Calculations on Ni5Sc6 (Immm, #71) with DFT-r2SCAN yield a volume of 16.7 Å³/atom.

Calculations on Mg2Sr2Zn15 (R-3m, #166) with DFT-r2SCAN yield a volume of 17.1 Å³/atom.

Calculations on BiNaTe2 (Fd-3m, #227) with r2SCAN+rVV10 yield a volume of 32.1 Å³/atom.

With DFT-r2SCAN, we obtain for Al3Ni2Y (P6/mmm, #191) a volume of 15.7 Å³/atom.

With r2SCAN+rVV10, we obtain for Al4CO4 (Cmc21) a volume of 12.3 Å³/atom. Measurements on it find a volume of 12.46 Å³/atom (diffraction).

With DFT-r2SCAN, we obtain for Hf2CAs (P63/mmc) a volume of 15.8 Å³/atom.

With DFT-r2SCAN, we obtain for Ni3Sn (Pmmn, #59) a volume of 12.5 Å³/atom. As measured, Ni3Sn (Fm-3m) has a volume of 13.37 Å³/atom (diffraction).

With DFT-r2SCAN, we obtain for Cd3O4Sr (Imm2, #44) a volume of 16.4 Å³/atom.